Compound; Space group; System; Theory; Remark; Result; lab value
Al1 B1 N1 P1; P3m1; -; DFT (LDA); -; theoretical direct band gap 1.312 eV; -
Mn1 Ni1 Sb1; I-4m2; -; DFT-PBEsol; not the ground state; volume per atom 16.5 A^3/atom; Mn1 Ni1 Sb1 (F-43m): volume = 17.35 Å³/atom (diffraction)
F5 Li1 Na4; R-3m; -; DFT-PBEsol; -; theoretical direct band gap 6.413 eV; -
MnFeSe2; P-4m2; -; DFT (LDA); -; total magnetic moment per atom 0.68 μB/atom; -
La2 S1 Se2; P-6m2; biaxially strained by +2.4% in the (10-10) plane; DFT-PBE; -; lowest zone-center optical phonon frequency (negative if imaginary) -59.76 cm⁻¹; -
tetragonal MoGe2; -; -; DFT-PBE; -; E_form -0.16 eV atom⁻¹; -
Ca1 Ga5; F-43m; -; DFT-PBE; -; E_form -0.19 eV atom⁻¹; -
Ga1 Mg6 Sb1; P-6m2; -; PET-OMAD-S (machine-learned potential); -; volume per atom 21.4 A^3/atom; -
GaAlPSb; Pmm2; -; DFT-PBEsol; doubtful: the gap is so narrow that the bands may be inverted; m_h* (harmonic average over directions) 0.148 m₀; -
Ca2 Li1 Tl1; Fm-3m; -; DFT-r2SCAN; -; volume per atom 28.4 A^3/atom; -
Cu5 Mg3; C222; uniaxial [001] strain of +2%; DFT-PBEsol; -; "first-shell Mg bond distance (max.) 2.816 Å; mean lateral strain ε_lat -0.674 %"; -
CsKNiF6; F-43m; -; DFT-PBE; -; electron effective mass m* 4.26 m₀; -
Ru4PbSi3; R3; -; PET-OMAD-S (machine-learned potential); -; lowest zone-center optical phonon frequency (negative if imaginary) 106.3 cm⁻¹; -
S1 Sb2 Se1 Te1; R3m; biaxially strained by -0.75% in the (0001) plane; PBE+D3(BJ); without LO-TO splitting; highest Γ-point phonon frequency 215 cm⁻¹; -
Ge1 Si3; P3m1; -; WC; -; theoretical bandgap energy 0.33 eV; -
B20 NiSi; P2_13; -; LAK; doubtful: it includes the strain energy of another functional's geometry; E_form -0.25 eV atom⁻¹; NiSi (Pnma): formation enthalpy = -86.3 kJ/mol